Calculated properties

Formula & Symmetry & Case & Method & Calculated smallest direct gap [eV] & experiment \\
\hline
InSbSe$_3$ & R3m & on the lattice of BiSbSe3 & hybrid DFT (HSE06) & 0.871 & unstrained InSbSe3 (Pnma): band gap = 0.92 eV (optical measurement) \\
moissanite-6H (SiC) & - & -2% biaxial strain in the (0001) plane & HSE06@PBE & 4.120 & unstrained SiC (cubic, F-43m): smallest direct gap = 6.0 eV (300 K) \\